Computed values

We ran MACE-MPA-0 (machine-learned potential) on neutral interstitial Li (Liᵢ) in trigonal Al₂Ga₂N₃P (space group P3m1, no. 156) (32-atom cell, from the pure elements) and found that its defect formation energy is 1.01 eV.
When a neutral W-on-Mo antisite in WMoSeTe3 (space group P3m1) (24-atom cell, from the pure elements) is calculated with PBE (remark: doubtful: it includes the strain energy of another functional's geometry), the defect formation energy is 0.50 eV.
When c-boron monoarsenide is calculated with LDA, the calculated minimum direct energy gap is 3.318 eV. In experiments on BAs (F-43m), the smallest direct gap is 4.12 eV (zinc blende, 300 K, spectroscopic ellipsometry).
When orthorhombic Ti₂HfSiO₈ (space group C222, no. 21) is calculated with PBEsol, the V/N is 11.2 Å^3/atom.
When tetragonal SiC₃ (space group P4̄m2, no. 115) is calculated with PET-OMat-S (machine-learned potential) (remark: doubtful: the cell and its end members may not have kept one structure), the enthalpy of mixing ΔH_mix with respect to pure Fd3̄m carbon and Fd3̄m silicon is 418.1 meV per atom.
When Sc2In3AlN6 (space group C2/m) is calculated with PBEsol, the polycrystalline shear wave velocity is 4.177 km s⁻¹ and the elastic Debye temperature θ_D is 613.1 K.
When the (001) surface of GeSiO4 (space group P2/c) (7.0 Å film) is calculated with HSE06@PBE, the IP is 8.53 eV.
When N-site O (O_N) (next to 6 Zr) in triclinic Zr₄Hf₃N₇ (space group P1̄, no. 2) (1 in 14) is calculated with r2SCAN+D3(BJ)-ATM, the electronic density of states near the Fermi level (within about 0.4 eV) is 0.306 states/eV per atom.
When a 2D form of alpha-tin(II) oxide (5 layers) is calculated with PBE+D3(BJ), the mean nearest-neighbour (NN) spacing is 2.244 Å, the geometric thickness (center to center of the outermost atoms) is 21.47 Å and the mean interlayer distance is 4.779 Å.
When rhombohedral ZrBr (zirconium(I) bromide) (space group R3̄m, no. 166) is calculated with PBE (remark: doubtful), the electronic density of states near the Fermi level (within about 0.2 eV) is 0.199 states/eV per atom.
When As on a lattice site (As_S) in trigonal S (elemental sulfur) (space group P3₂21, no. 154) (1 in 27) is calculated with PBE+D3(BJ), the cell spin magnetic moment is 1 Bohr magnetons and the largest atomic spin magnetic moment is 0.674 Bohr magnetons.
When orthorhombic ordered VTa₀.₅Nb₀.₅O₄ (space group C222, no. 21) is calculated with vdW-DF-cx (remark: doubtful: it includes the strain energy of another functional's geometry), the formation enthalpy is -2.81 eV per atom.
When P-site Si (Si_P) (site 1 of 3) in orthorhombic Al₃Ga₃P₅As (space group Pmm2, no. 25) (1 in 10) is calculated with PBE, the cell parameter a is 3.943 Å, the unit cell dimension b is 11.84 Å, the lattice parameter c is 5.527 Å, the mean distance between the dopant and its 4 nearest neighbours is 2.421 Å and the lattice volume change on a per-atom basis is 0.980 %.
We ran HSE06@PBE on orthorhombic diantimony triselenide (space group Pnma, no. 62) and found that its calculated minimum direct energy gap is 1.251 eV. In the lab, it shows a smallest direct gap of 1.17 eV (orthorhombic, 298 K).
We ran PBE on In3PAs2 (space group P3m1) and found that its V/N is 28.6 Å^3/atom.
We ran PBE+D3(BJ) on monoclinic ordered MoS₀.₇₅Se₀.₅Te₀.₇₅ (space group Cm, no. 8) and found that its formation enthalpy is -0.64 eV per atom.
When chalcopyrite lithium gallium ditelluride (space group I4̄2d, no. 122) is calculated with PBEsol, the formation enthalpy is -0.58 eV per atom.
We ran PBE on tetragonal SnCoAg₂ (100) (space group P4/nmm, no. 129) (6.1 Å film) and found that its work function Φ is 4.29 eV.
We ran PBE on O-site N (N_O) (next to 4 Be) in orthorhombic CuBe₃O₄ (space group Amm2, no. 38) (1 in 16) and found that its ΔE_sub is 5.44 eV.
When a neutral As vacancy in Sr2TlAsI2 (space group P-6m2) (under +0.75% of biaxial strain in the (0001) plane (on the ordered crystal's own axes), 24-atom cell) is calculated with PBE, the mean radial displacement of the defect's first coordination shell (positive outward) is 0.253 Å and the largest host-atom relaxation distance is 0.651 Å.
When a neutral Ti monovacancy (V_Ti) in cubic TiSiO₄ (titanium orthosilicate) (space group F4̄3m, no. 216) (24-atom cell) is calculated with PBEsol, the mean radial displacement of the defect's first coordination shell (positive outward) is 0.138 Å and the largest host-atom relaxation distance is 0.803 Å.
We ran LDA on tetragonal Hf₂CN (110) (space group P4/mmm, no. 123) (9.1 Å film) (remark: doubtful: it includes the strain energy of another functional's geometry) and found that its surface energy σ is 1.90 J m-2.
We ran r²SCAN on the (100) surface of D022-TiGa3 (space group I4/mmm) (7.5 Å film) and found that its electronic density of states near the Fermi level (within about 0.2 eV) is 0.647 states/eV per atom.
We ran PBEsol on the (001) surface of Ti2MoSi6 (space group C222) (19.4 Å film) and found that its surface energy σ is 2.20 J m-2.
We ran PBE on tetragonal CaSrK₅P₃ (space group I4̄m2, no. 119) and found that its polycrystalline shear wave velocity is 2.463 km s⁻¹ and its elastic Debye temperature θ_D is 253.3 K.
We ran PBE+D3(BJ) on trigonal ordered In₀.₅Ga₀.₅N (112̄0) (space group P3m1, no. 156) (6.7 Å film) (remark: doubtful: it includes the strain energy of another functional's geometry) and found that its surface energy σ is 1.66 J m-2.
When the (001) surface of MoO2 (space group Fd-3m) (4.1 Å film) is calculated with r²SCAN, the work function Φ is 5.04 eV. Experiment gives MoO2 (P21/c) a work function of 5.9 eV (photoemission spectroscopy).
When trigonal Al₃PAs₂ (112̄0) (space group P3m1, no. 156) (8.0 Å film) is calculated with HSEsol, the E_vac − E_CBM is 4.12 eV.
We ran PBEsol on monoclinic WTaSi₄ (space group C2/m, no. 12) and found that its shortest interatomic distance is 2.621 Å.
We ran PBE on zincblende gallium monophosphide (110) (11.6 Å film) and found that its E_vac − E_CBM is 4.18 eV. Experiment gives the (110) surface of GaP (F-43m) an electron affinity of 3.74 eV ((110) face, photoemission ionisation energy less the band gap).
When monoclinic SiS₂ (silicon(IV) sulfide) (space group P2₁/c, no. 14) is calculated with PBE+D3(BJ), the calculated electronic band gap is 2.91 eV.
When I substituting for Te in a sheet of HfSiTe (under +0.5% of biaxial strain in its plane, 1 in 8) is calculated with PBEsol, the cell parameter a is 3.636 Å, the geometric thickness (center to center of the outermost atoms) is 6.960 Å, the mean distance between the dopant and its 4 nearest neighbours is 2.987 Å and the relative variation of the area per atom is 0.000 %.